First-principles data

lithium barium iron oxide LiBa₂Fe₃O₆ [Fmmm, no. 69]; PBE+U; heat of formation -2.1 eV/atom
ordered TaAs₀.₅P₀.₅ [Imm2, no. 44]; rev-vdW-DF2; heat of formation -0.7 eV/atom
platinum silicide PtSi [F4̄3m, no. 216]; AM05 (remark: doubtful: it includes the strain energy of another functional's geometry); heat of formation -0.3 eV/atom; vs measured: PtSi (Pnma): formation enthalpy -120 kJ/mol (298.15 K)
TiNi intermetallic [P4/nmm, no. 129]; PET-OMat-S (machine-learned potential); heat of formation -0.3 eV/atom; vs measured: TiNi (CsCl type, Pm-3m): formation enthalpy -15.9 kcal/mol (298 K)
Pb2ZrTiO6 [Amm2]; DFT (PBE); heat of formation -2.4 eV/atom
FeCo2Ni2 [I4/mmm]; WC (remark: doubtful: it includes the strain energy of another functional's geometry); heat of formation 0.0 eV/atom
GeHfO₇Y₂ [Cm, no. 8]; DFT-LDA (remark: doubtful: it includes the strain energy of another functional's geometry); heat of formation -3.4 eV/atom
TiRuCoNi [F-43m]; DFT (r2SCAN) (remark: doubtful: it includes the strain energy of another functional's geometry); heat of formation -0.2 eV/atom
spinel-type AlFe₂O₄; DFT (r2SCAN) (remark: doubtful: it includes the strain energy of another functional's geometry); heat of formation -2.2 eV/atom
O₆Pb₃Te [Cmcm, no. 63]; rVV10; heat of formation -1.1 eV/atom
gallium aluminum arsenide Ga₂Al₅As₇ [C2, no. 5], ordered, space group C2, 52% unlike pairs; MACE-MPA-0+D3(BJ) (machine-learned potential); heat of formation -0.4 eV/atom
RhIr3O8 [P2/m]; DFT (PBE); heat of formation -0.8 eV/atom